DFT results

formula & space group & system & theory & remark & result & experimental value \\
\hline
lautite (CuAsS) & - & - & vdW-DF-C09 & - & density of electronic states g(E) within roughly 0.4 eV on either side of the Fermi level 0.086 states/eV per atom & - \\
tetragonal diplatinum silicide & - & - & GGA-PBEsol & - & density of electronic states g(E) within roughly 0.2 eV on either side of the Fermi level 0.248 states/eV per atom; mean Fermi speed 10.51 10⁵ m/s & - \\
zirconium titanate & P2₁, monoclinic & (001) facet, 10.1 Å thick layer & vdW-DF-cx & doubtful: it includes the strain energy of another functional's geometry & γ_surf 2.6 J m⁻² & - \\
Cu₂Ni₃Sn₂ & C2/m, monoclinic & - & DFT-LDA & - & density of electronic states g(E) within roughly 0.2 eV on either side of the Fermi level 0.611 states/eV per atom & - \\
BaFe₂Al₉ & P6/mmm, hexagonal & Mn_Fe, 1 of 4 replaced & PET-OMat-S (machine-learned potential) & - & substitution energy 0.6 eV & - \\
YScIn2N4 & R-3m & Ga substituting for Sc, 1 in 4 & PET-OMat-S (machine-learned potential) & - & substitution energy 4.3 eV & - \\
FeB-type TiSi & Pnma & (001) surface, 9.9 Å film & GGA-PBE & doubtful: it includes the strain energy of another functional's geometry & γ_surf 2.4 J m⁻² & - \\
titanium(III) oxychloride & Pmmn, orthorhombic & - & DFT-LDA & - & calculated band-gap energy 0.0 eV & band gap 2.0 eV (orthorhombic FeOCl type, optical spectroscopy) \\
ZnMn₂Se₄ & I4₁/amd, tetragonal & Mn_Zn⁰, supercell of 28 atoms & MS2 & - & density of electronic states g(E) within roughly 0.4 eV on either side of the Fermi level 0.362 states/eV per atom; spin polarisation in the vicinity of the Fermi level 95.08 %; net spin magnetic moment per cell 36.99 μB; maximum local spin moment 4.164 μB & - \\
CsCl-type TiFe & - & (110) facet, 4.1 Å thick layer & r2SCAN meta-GGA & - & γ_surf 2.8 J m⁻² & - \\
monoclinic indium tantalate & - & (001) facet, 5.2 Å thick layer & GGA-PBE & - & γ_surf 1.1 J m⁻² & - \\
Rb3CuO2 & P21/c & K substituting for Rb (site 2 of 3), 1 in 12 & GGA-PBEsol & - & substitution energy 0.0 eV & - \\
body-centered cubic tungsten & - & (111) facet, 6.4 Å thick layer & GGA-PBE & - & density of electronic states g(E) within roughly 0.2 eV on either side of the Fermi level 0.926 states/eV per atom & - \\
TiSn3S4Te2Se2 & Cm & - & DFT-LDA & - & volume per atom 25 Å³/atom & - \\
GaB2N3 & Imm2 & (100) surface, 8.2 Å film & r2SCAN meta-GGA & - & ionisation energy 6.0 eV & - \\
GeSiO₄ & Cmmm, orthorhombic & (100) facet, 12.1 Å thick layer & GGA-PBE & - & calculated band-gap energy 2.8 eV & - \\
Pb₃CdS₄ & R3̄m, rhombohedral & (112̄0) facet, 10.4 Å thick layer & GGA-PBE & - & average nearest-neighbor distance 2.681 Å; distance between the top and bottom atomic planes of the slab 8.632 Å; shortest nearest-neighbor distance 2.450 Å & - \\
TiAlN₂ & P3m1, trigonal & (112̄0) facet, 9.5 Å thick layer & DFT-LDA & - & density of electronic states g(E) within roughly 0.2 eV on either side of the Fermi level 0.427 states/eV per atom & - \\
Fe₆Ga₂C & P4/mmm, tetragonal & Zn_Ga, 25% Zn doping & GGA-PBEsol & - & a 3.743 Å; c lattice constant 6.965 Å; mean distance between the dopant and its 12 nearest neighbours 2.594 Å; ΔV/V (per-atom volumes) 0.049 % & - \\
WMo₃ & R3̄m, rhombohedral & (0001) facet, 5.5 Å thick layer & GGA-PBE & - & work function 4.0 eV & - \\
Si₂CO₆ & C2, monoclinic & Al_C, 1 of 4 replaced & GGA-PBE & doubtful: the run may have ended in a false, metastable or unconverged electronic or spin state & net spin magnetic moment per cell 0.000 μB; maximum local spin moment 0.000 μB & - \\
Ga₂Al₃Sb₅ & Cm, monoclinic & (112̄0) facet, 8.7 Å thick layer & DFT-LDA & doubtful: it includes the strain energy of another functional's geometry & γ_surf 0.7 J m⁻² & - \\
InGa2As3 & Imm2 & (010) surface, 12.5 Å film & GGA-PBE & - & EA 4.2 eV & - \\
ThTiB4 & Cmmm & Hf substituting for Th, 1 in 4 & r2SCAN+SOC & - & density of electronic states g(E) within roughly 0.4 eV on either side of the Fermi level 0.269 states/eV per atom & - \\
α-cristobalite SiO2 & P41212 & (001) surface, 7.1 Å film & HSE06 hybrid DFT & - & calculated minimum direct band gap 5.189 eV & bulk SiO2 (P42/mnm): optical gap 8.75 eV (single crystal, 290 K, optical absorption threshold) \\
In₂GaAlN₄ & P3m1, trigonal & (112̄0) facet, 5.1 Å thick layer & GGA-PBE & - & γ_surf 1.4 J m⁻² & - \\
TaNb₃N₄ & Pmm2, orthorhombic & V_Nb⁰ (site 1 of 3), 32 atoms per supercell, pure elements as reference & RPBE & doubtful: it includes the strain energy of another functional's geometry & defect formation energy 2.9 eV & - \\
HfVO₄ & I4̄m2, tetragonal & - & GGA-PBE & - & calculated band-gap energy 0.0 eV & - \\
Ru2Si & Pnma & (001) surface, 14.8 Å film & MACE-MPA-0 (machine-learned potential) & - & γ_surf 2.4 J m⁻² & - \\
NiFePdCo & P31m, trigonal & - & EAM (force field) & - & volume per atom 12 Å³/atom & - \\
tetragonal LaOBiS₂ & - & free-standing 2D crystal, layer count 1 & PBE+D3(BJ) & - & EA 4.3 eV & - \\
MgZnI4 & P2/m & - & vdW-DF-C09 & - & calculated minimum direct band gap 2.484 eV & - \\